Computed values

Within GFN1-xTB (tight binding), triclinic Sn2Si4CGe5 in #1 is found to have a bulk elastic modulus of 78 GPa.
orthorhombic ordered Cd0.75Mg0.25S0.5Se0.5 in #35 was studied in PET-OMat-S (machine-learned potential), where its bulk elastic modulus equals 49 GPa.
Within MACE-MPA-0 (machine-learned potential), cubic CoFeSi4 in #227 is found to have a bulk elastic modulus of 164 GPa.
SnC in R-3m was studied in PBE, where its bulk elastic modulus equals 93 GPa.
InYAl2N4 in P-42m was studied in rev-vdW-DF2, where its bulk elastic modulus equals 147 GPa.
Within AM05, AlB3P4 in P-43m is found to have a bulk elastic modulus of 135 GPa.
Within PET-MAD-S 1.6 (machine-learned potential), trigonal Al6P5As in #156 is found to have a bulk elastic modulus of 78 GPa.
monoclinic ordered AlP0.25As0.75 in #8 was studied in PBEsol, where its bulk elastic modulus equals 76 GPa.
CaLa2Sc in P-3m1 was studied in PET-OMAD-S (machine-learned potential), where its bulk elastic modulus equals 25 GPa.
trigonal ordered Cd0.5Zn0.5Se0.25S0.25Te0.5 in #156 was studied in Stillinger-Weber (force field), where its bulk elastic modulus equals 58 GPa.
Within MACE-MPA-0 (machine-learned potential), tetragonal NiCoIrSi6 in #107 is found to have a bulk elastic modulus of 176 GPa.
orthorhombic bismuth nickelate in #62 was studied in CHGNet 0.3.0 (machine-learned potential), where its bulk elastic modulus equals 83 GPa.
orthorhombic Cd3S2Se in #44 was studied in PBEsol, where its bulk elastic modulus equals 58 GPa.
rhombohedral ordered GaP0.6Sb0.4 in #160 was studied in PET-OMat-S (machine-learned potential), where its bulk elastic modulus equals 57 GPa.
NiCuIn in P3m1 was studied in SevenNet-0 (machine-learned potential), where its bulk elastic modulus equals 122 GPa.
BCT-zinc oxide was studied in PET-MAD-S 1.6+D3(BJ) (machine-learned potential), where its bulk elastic modulus equals 140 GPa. Experiment gives ZnO (wurtzite, P63mc) a bulk modulus of 142.4 GPa.
Within MACE-MPA-0 (machine-learned potential), AgAl5 in C2/m is found to have a bulk elastic modulus of 82 GPa.
cubic rubidium hydride in #225 (lattice parameters set to CsH values) was studied in PBEsol, where its bulk elastic modulus equals 6 GPa. When RbH (Fm-3m) is measured, the bulk modulus is 10 GPa (powder, high-pressure X-ray diffraction).
chalcopyrite MgSiN2 in I-42d was studied in LDA, where its bulk elastic modulus equals 179 GPa. Experimentally, MgSiN2 (Pna21) has a bulk modulus of 184 GPa (powder).
Within PBE, cubic selenium in #221 is found to have a bulk elastic modulus of 71 GPa. As measured, Se (phase not stated) has a bulk modulus of 9.1 GPa (298 K, isothermal).
rhombohedral ordered NiGe0.25Si0.75 in #146 was studied in PBE, where its bulk elastic modulus equals 161 GPa.
monoclinic Ti3VSi2Ge2 in #6 was studied in PET-OMAD-S (machine-learned potential), where its bulk elastic modulus equals 145 GPa.
Within PBEsol, rock-salt GeSe in Fm-3m is found to have a bulk elastic modulus of 66 GPa. In the lab, GeSe (Pnma) shows a bulk modulus of 37.9 GPa.
Within PET-OMat-S (machine-learned potential), cubic ordered AlSb0.75As0.25 in #215 is found to have a bulk elastic modulus of 52 GPa.
monoclinic GePb3 in #10 was studied in PET-OMAD-S (machine-learned potential), where its bulk elastic modulus equals 38 GPa.
Ba2TiTaO6 in P4/mmm was studied in MACE-MPA-0 (machine-learned potential), where its bulk elastic modulus equals 145 GPa.
Within SevenNet-l3i5+D3(BJ) (machine-learned potential), rhombohedral GaYO3 in #155 is found to have a bulk elastic modulus of 163 GPa.
TaNbSb2 in Imm2 was studied in PBEsol, where its bulk elastic modulus equals 143 GPa.
fcc copper was studied in PBEsol, where its bulk elastic modulus equals 166 GPa. In the lab, Cu (Fm-3m) shows a bulk modulus of 137.3 GPa (fcc, 300 K, resonant ultrasound spectroscopy).
orthorhombic ordered Sn0.125Si0.875 in #25 (lattice parameters set to GeSi7 values) was studied in r2SCAN, where its bulk elastic modulus equals 112 GPa.
tetragonal ordered Sr2AlTa0.5Nb0.5O6 in #139 was studied in MACE-MPA-0 (machine-learned potential), where its bulk elastic modulus equals 160 GPa.
Within PBEsol, rock-salt PbSe in Fm-3m is found to have a bulk elastic modulus of 54 GPa. In experiments on it, the bulk modulus is 48.5 GPa.